hexagonal VPdS₂ [#187], neutral S_Pd center, supercell size: 36 atoms | DFT (PBEsol) | density of states within about 0.4 eV of the Fermi level 0.542 states/eV per atom
orthorhombic YNiIn₂ [#63], Co_Ni center, 1 out of 8 | SevenNet-l3i5 (machine-learned potential) | substitution energy 0.5 eV
rhombohedral Ni₃GaC [#166] | EV93 | density of states within about 0.4 eV of the Fermi level 0.511 states/eV per atom
(001)-oriented tetragonal Fe₄Pd₄Ni surface [#139], thickness t = 3.6 Å | HISS (remark: doubtful: the run may have ended in a false, metastable or unconverged electronic or spin state) | work function 4.5 eV
(100)-oriented tetragonal Pd₅Au₂Te surface [#139], thickness t = 10.2 Å | DFT (r2SCAN) | surface energy 1.2 J/m2
La8Ir5Ni [I-4] | hybrid DFT (HSE06) | density of states within about 0.4 eV of the Fermi level 0.413 states/eV per atom
hexagonal Ti₄Cu₃ [#191] | DFT (PBEsol) | density of states within about 0.4 eV of the Fermi level 1.250 states/eV per atom | shear modulus (Hill average) 54.93 GPa | Young's modulus (Hill average) 145.8 GPa | elastic constant C11 217.8 GPa | elastic constant C12 118.0 GPa | elastic constant C13 94.24 GPa
(100)-oriented monoclinic SrZn₃ surface [#12], thickness t = 10.6 Å | BEEF-vdW | work function 3.1 eV
rhombohedral Ni₆ZnGa₈ [#148] | DFT (PBEsol) | volume 13 Å³/atom
TaNbW4 [P-3m1] | DFT (PBEsol) | density of states within about 0.4 eV of the Fermi level 0.479 states/eV per atom
SrPdSb, film, in (112̄0) orientation,, with a thickness of about 9 Å, orientation given in the ordered crystal's own axes | DFT (PBEsol) | density of states within about 0.2 eV of the Fermi level 0.707 states/eV per atom
cubic VF₃ [#221], neutral Va_V center, supercell size: 32 atoms | DFT (r2SCAN) | density of states within about 0.4 eV of the Fermi level 0.313 states/eV per atom | spin polarisation near the Fermi level 100 % | net spin moment of the cell 11 μB | largest spin moment on one atom 1.738 μB
cubic NbIr₃ [#221], Zn_Nb center, 1 out of 8 | r²SCAN+D3(BJ) (remark: doubtful) | substitution energy 2.3 eV
TiMo2AlC2 [P63/mmc], V substituting for Mo, 25% V | OFR2 | density of states within about 0.4 eV of the Fermi level 0.450 states/eV per atom
MgZnSn [Cmc21], Cd substituting for Zn, 1 in 8 | hybrid DFT (HSE06) | substitution energy 0.2 eV
monoclinic ordered Ga₀.₂₅Al₀.₇₅Sb [#9], neutral v_Al center (site 3 of 3), 32 atoms per supercell, pure elements as reference | OFR2 (remark: doubtful: it includes the strain energy of another functional's geometry) | formation energy 2.8 eV
rhombohedral CsLi₂BiBr₆ [#148] | r²SCAN+rVV10 | hole mass (harmonic mean over directions) 2.163 m_e
monoclinic Sb₂STe₂ [#10], two-dimensional structure, 3 layers thick | SG4 | ionization energy 4.9 eV
cubic Cr₆InSi [#200], neutral v_In center, 32 atoms per supercell, pure elements as reference | DFT (PBEsol) | formation energy 1.8 eV
(101̄0)-oriented beta-SrCN₂ surface, thickness t = 6.8 Å | DFT-LDA (remark: doubtful: it includes the strain energy of another functional's geometry) | surface energy 0.9 J/m2
(110)-oriented orthorhombic YNbIr₂Sb₂ surface [#31], thickness t = 8.0 Å | DFT (r2SCAN) | surface energy 1.8 J/m2
monoclinic Mg₂ZnN₂ [#12], neutral Cuᵢ center, supercell size: 40 atoms | DFT (PBEsol) | theoretical gap between filled and empty levels 0.000 eV
trigonal Ca₃YAl₈ [#156], Sc_Ca center (next to 12 Al and 4 Ca), 1 out of 9 | hybrid DFT (HSE06) | density of states within about 0.4 eV of the Fermi level 0.447 states/eV per atom
rhombohedral MgSc₂Au₄In [#166], neutral v_In center, 32 atoms per supercell, pure elements as reference | PET-OMat-S (machine-learned potential) | formation energy 1.6 eV
monoclinic Cu₂InAlO₄ [#12], neutral v_Al center, supercell size: 32 atoms | PBEsol+DMFT | largest lasting moment of a d shell in the paramagnet 0.006 μB | largest instantaneous moment of a d shell 0.337 μB
tetragonal CaMgAg₅ [#119] | DFT (PBEsol) | shear modulus (Hill average) 25.88 GPa | Young's modulus (Hill average) 69.82 GPa | elastic constant C11 109.0 GPa | elastic constant C12 72.81 GPa | elastic constant C13 47.17 GPa | elastic constant C33 141.4 GPa
tetragonal WRh₄Pt₄ [#139] | DFT (r2SCAN) | formation energy -0.2 eV/atom
KTaO3 [Pm-3m], Sr substituting for K, 7.14% Sr | hybrid DFT (HSE06) | theoretical widest gap near the Fermi level 3.641 eV | theoretical gap between filled and empty levels 0.000 eV; vs experiment: undoped KTaO3 (Pm-3m): band gap 3.6 eV (powder, diffuse reflectance absorption spectroscopy)
hexagonal Ti₂NAs [#194], Bi_Ti center, 1 out of 16 | PET-OMAD-S (machine-learned potential) | substitution energy 6.7 eV
chalcopyrite CuGaSe₂, Ni_Ga center, 1 out of 10 | PBE0 | largest spin moment on one atom 1.434 μB
MoReSn2S8 [P1], In substituting for Sn (site 1 of 2), 1 in 6 | rVV10 | substitution energy 0.1 eV
hexagonal Ca₂Cu₃Zn [#194] | DFT (PBEsol) | elastic constant C33 122.6 GPa | elastic constant C44 28.75 GPa | Poisson's ratio (Hill average) 0.294 | longitudinal speed of sound in a polycrystal 4.540 km/s | transverse speed of sound in a polycrystal 2.454 km/s | elastic Debye temperature 315.9 K